1. AlInSiS in Cc: GGA-PBEsol speed of sound (shear waves, polycrystal) 2.782 km s⁻¹, Debye temperature (elastic) 321.0 K
2. In2AlBSb4 in Amm2: GGA-PBEsol speed of sound (shear waves, polycrystal) 2.173 km s⁻¹, Debye temperature (elastic) 236.1 K
3. K2Te5 in C2/m: r²SCAN speed of sound (shear waves, polycrystal) 1.294 km s⁻¹, Debye temperature (elastic) 128.1 K
4. MgZn5O6 (magnesium zinc oxide) in P31m: rigid-ion Morse (force field) speed of sound (shear waves, polycrystal) 2.664 km s⁻¹, Debye temperature (elastic) 394.5 K
5. CdMg2SO2 in Cm: MACE-MPA-0 (machine-learned potential) speed of sound (shear waves, polycrystal) 2.523 km s⁻¹, Debye temperature (elastic) 331.4 K
6. BaSr2Mg6N6 (barium strontium magnesium nitride) in P-31m: PET-OMat-S+D3(BJ) (machine-learned potential) speed of sound (shear waves, polycrystal) 4.219 km s⁻¹, Debye temperature (elastic) 564.9 K
7. B2NP in P-4m2: PBEsol+D4 speed of sound (shear waves, polycrystal) 8.098 km s⁻¹, Debye temperature (elastic) 1303 K
8. Cs3RbK2Au3Cl3 in Cm: GGA-PBEsol speed of sound (shear waves, polycrystal) 1.158 km s⁻¹, Debye temperature (elastic) 113.9 K
9. Mn2WSi (manganese tungsten silicide) in Ama2: r²SCAN speed of sound (shear waves, polycrystal) 3.428 km s⁻¹, Debye temperature (elastic) 496.2 K
10. ordered Ba0.25Ca0.75Si2 in R32: HISS speed of sound (shear waves, polycrystal) 3.270 km s⁻¹, Debye temperature (elastic) 386.1 K
11. Nb-Ru-Ir-Co compound NbRuIrCo in Pmmm: HSE speed of sound (shear waves, polycrystal) 3.616 km s⁻¹, Debye temperature (elastic) 501.7 K
12. Al3GaC2O2 in Fmm2: HISS speed of sound (shear waves, polycrystal) 5.197 km s⁻¹, Debye temperature (elastic) 766.5 K
13. MgFeO2 in I41/amd: GGA-PBEsol speed of sound (shear waves, polycrystal) 4.021 km s⁻¹, Debye temperature (elastic) 632.6 K
14. Na2Mg2SbAs in P4mm, m/n superlattice, m = 1, n = 1: GGA-PBEsol speed of sound (shear waves, polycrystal) 2.379 km s⁻¹, Debye temperature (elastic) 269.6 K
15. FrRbAg2TeSe in C2/m: PET-MAD-S 1.6+D3(BJ) (machine-learned potential) speed of sound (shear waves, polycrystal) 1.522 km s⁻¹, Debye temperature (elastic) 156.8 K
16. Sc3Se2S in Cmcm: SevenNet-l3i5 (machine-learned potential) speed of sound (shear waves, polycrystal) 2.811 km s⁻¹, Debye temperature (elastic) 345.6 K
17. Cu-Ag compound CuAg in Pmmn: HSE speed of sound (shear waves, polycrystal) 1.700 km s⁻¹, Debye temperature (elastic) 231.2 K
18. Hf2SnGeO8 in Cmmm: r²SCAN speed of sound (shear waves, polycrystal) 3.778 km s⁻¹, Debye temperature (elastic) 554.4 K
19. Ba3Sr2CaF6 in C2/m: GGA-PBEsol speed of sound (shear waves, polycrystal) 2.084 km s⁻¹, Debye temperature (elastic) 231.9 K
20. LaHf2Zn3In6 in C2/m: PET-MAD-S 1.6 (machine-learned potential) speed of sound (shear waves, polycrystal) 2.067 km s⁻¹, Debye temperature (elastic) 247.1 K
21. Sr-Zn-Ga compound SrZn2Ga in R-3m: GGA-PBEsol speed of sound (shear waves, polycrystal) 2.025 km s⁻¹, Debye temperature (elastic) 239.8 K
22. MgHgSn2As3P in P1: GGA-PBEsol speed of sound (shear waves, polycrystal) 2.052 km s⁻¹, Debye temperature (elastic) 227.8 K
23. Ba3SrIn4N4 (barium strontium indium nitride) in I4mm: PET-OMAD-S (machine-learned potential) speed of sound (shear waves, polycrystal) 1.464 km s⁻¹, Debye temperature (elastic) 174.1 K
24. SiN3Cl in P21/m: GGA-PBEsol speed of sound (shear waves, polycrystal) 1.376 km s⁻¹, Debye temperature (elastic) 170.7 K
25. V-Ni-Pd-Pt compound V8NiPd2Pt in C2/m: PET-OMat-S (machine-learned potential) speed of sound (shear waves, polycrystal) 2.614 km s⁻¹, Debye temperature (elastic) 366.7 K
26. ZnIn3AsS4 in P1: GGA-PBEsol speed of sound (shear waves, polycrystal) 2.022 km s⁻¹, Debye temperature (elastic) 228.5 K
27. ZnMg3SeTeS2 in Pmm2: GGA-PBEsol speed of sound (shear waves, polycrystal) 2.269 km s⁻¹, Debye temperature (elastic) 260.5 K
28. MnFe2ZnN in P4/mmm: GGA-PBEsol speed of sound (shear waves, polycrystal) 3.847 km s⁻¹, Debye temperature (elastic) 588.7 K
29. Mg-La-Mn-Al compound MgLaMn2Al in I-4m2: r²SCAN (remark: doubtful: it relaxed to a cell whose proportions differ from the given one's by over 8%) speed of sound (shear waves, polycrystal) 1.974 km s⁻¹, Debye temperature (elastic) 234.0 K
30. Ca3LaCd4Si4 (calcium lanthanum cadmium silicide) in C2/m: GGA-PBEsol speed of sound (shear waves, polycrystal) 2.596 km s⁻¹, Debye temperature (elastic) 302.8 K
31. InGaAl4N5As in Cm: PET-OMat-S (machine-learned potential) speed of sound (shear waves, polycrystal) 3.887 km s⁻¹, Debye temperature (elastic) 545.5 K
32. SrSi2 (strontium silicide) in Pnma: GGA-PBEsol speed of sound (shear waves, polycrystal) 2.759 km s⁻¹, Debye temperature (elastic) 313.4 K [observed: SrSi2 (P4332): Debye temperature 380 K (polycrystal, from elastic constants, quoted from Hashimoto et al.)]